Within PBEsol, SnGeSi (#12) (remark: without LO-TO splitting) is found to have a highest zone-center phonon frequency of 421 cm-1.
YPt₄Ag (#216) was studied in PBEsol (remark: without LO-TO splitting), where its highest zone-center phonon frequency equals 260 cm-1.
Within GFN1-xTB (tight binding), Al5P4Sb (R3m) (remark: without LO-TO splitting) is found to have a highest zone-center phonon frequency of 460 cm-1.
Ge₂SSe₃ (#8) (-3.6% isotropic strain within the (001) plane) was studied in rVV10 (remark: without LO-TO splitting), where its highest zone-center phonon frequency equals 385 cm-1.
L12 TaRh₃ (#221) (uniaxial [110] strain of -1.2%) was studied in PBEsol (remark: without LO-TO splitting), where its highest zone-center phonon frequency equals 241 cm-1.
HfTa₃CN₃ (#221) was studied in PBEsol (remark: without LO-TO splitting), where its highest zone-center phonon frequency equals 594 cm-1.
Ta₂NbAsB₂ (#38) (keeping the Ta₂NbAsP₂ lattice) was studied in HSE06 (remark: without LO-TO splitting), where its highest zone-center phonon frequency equals 444 cm-1.
Hf₃WO₈ (#71) (keeping the Ir₃WO₈ lattice) was studied in PBEsol (remark: without LO-TO splitting), where its highest zone-center phonon frequency equals 930 cm-1.
B₇P₃As₂Sb₂ (#160) was studied in PBEsol (remark: without LO-TO splitting), where its highest zone-center phonon frequency equals 794 cm-1.
TaTiNb4Si4 (P4/m) (+1% biaxial strain in the (001) plane, other dimensions held) was studied in PBEsol (remark: without LO-TO splitting), where its highest zone-center phonon frequency equals 464 cm-1.
Within SOGGA, Mg₂Sn₂P₃As (#5) (remark: without LO-TO splitting) is found to have a highest zone-center phonon frequency of 357 cm-1.
Within PBEsol, CuMnAs (P4/nmm) (-3% biaxial strain in the (001) plane, other dimensions held) (remark: not the ground state; without LO-TO splitting) is found to have a highest zone-center phonon frequency of 286 cm-1.
Mg₂YN (#166) was studied in PET-OMat-S (machine-learned potential) (remark: without LO-TO splitting), where its highest zone-center phonon frequency equals 425 cm-1.
In₅As₄Sb (#119) was studied in GFN1-xTB (tight binding) (remark: without LO-TO splitting), where its highest zone-center phonon frequency equals 233 cm-1.
dimanganese phosphide (Mn₂P) (#129) was studied in HSE06 (remark: not the ground state; doubtful; without LO-TO splitting), where its highest zone-center phonon frequency equals 290 cm-1.
In2GaAlSe4 (C2) (+4.5% biaxial strain in the (001) plane) was studied in r2SCAN (remark: without LO-TO splitting), where its highest zone-center phonon frequency equals 363 cm-1.
Within PBEsol, TaSiP (P4/nmm) (remark: without LO-TO splitting) is found to have a highest zone-center phonon frequency of 474 cm-1.
Within r2SCAN, cubic perovskite BaNbO₃ (pressurized to 10 GPa) (remark: without LO-TO splitting) is found to have a highest zone-center phonon frequency of 594 cm-1.
Within PBEsol, TiTa₂C₃ (#71) (remark: without LO-TO splitting) is found to have a highest zone-center phonon frequency of 682 cm-1.
InGa₄P₂As₃ (#160) was studied in PBEsol (remark: without LO-TO splitting), where its highest zone-center phonon frequency equals 366 cm-1.
Within r2SCAN, ilmenite-type magnesium metasilicate (applied [112̄0]–[0001] shear of +2.25%) (remark: without LO-TO splitting) is found to have a highest zone-center phonon frequency of 809 cm-1. As measured, unstrained MgSiO3 (R-3) has a highest zone-centre phonon of 802 cm⁻¹ (powder, 293 K, Raman spectroscopy).
Within HSE06, CdLa₃O (#221) (uniaxial [110] strain of +2%) (remark: without LO-TO splitting) is found to have a highest zone-center phonon frequency of 338 cm-1.
In₂Al₂PAs₃ (#160) was studied in r2SCAN (remark: without LO-TO splitting), where its highest zone-center phonon frequency equals 373 cm-1.
Within PET-MAD-S 1.6+D3(BJ) (machine-learned potential), BiSbTe₅ (#8) (uniaxial [010] strain of -1%) (remark: without LO-TO splitting) is found to have a highest zone-center phonon frequency of 182 cm-1.